{"formula": "alpha-GeTe", "sg": "R3m", "case": "+0.75% biaxial strain in the (0001) plane", "xc": "PBE", "remark": "without LO-TO splitting", "maximum zone-center phonon frequency (no LO-TO splitting) [cm^-1]": 133, "observed": "unstrained GeTe (rhombohedral ferroelectric, R3m): highest zone-centre phonon 127 cm⁻¹ (Raman scattering)"}
{"formula": "In3Pb", "sg": "Cmmm, orthorhombic", "xc": "PET-OMAD-S (machine-learned potential)", "remark": "doubtful", "lowest optical-branch frequency at the BZ center (negative for an imaginary mode) [cm^-1]": 33.44}
{"formula": "V2RuFe", "sg": "P4/mmm, tetragonal", "xc": "PBEsol", "enthalpy of formation [eV per atom]": -0.20}
{"formula": "Li2MgMn3O8", "sg": "R-3m, rhombohedral", "xc": "PBE", "cell volume per atom [A^3/atom]": 10.1}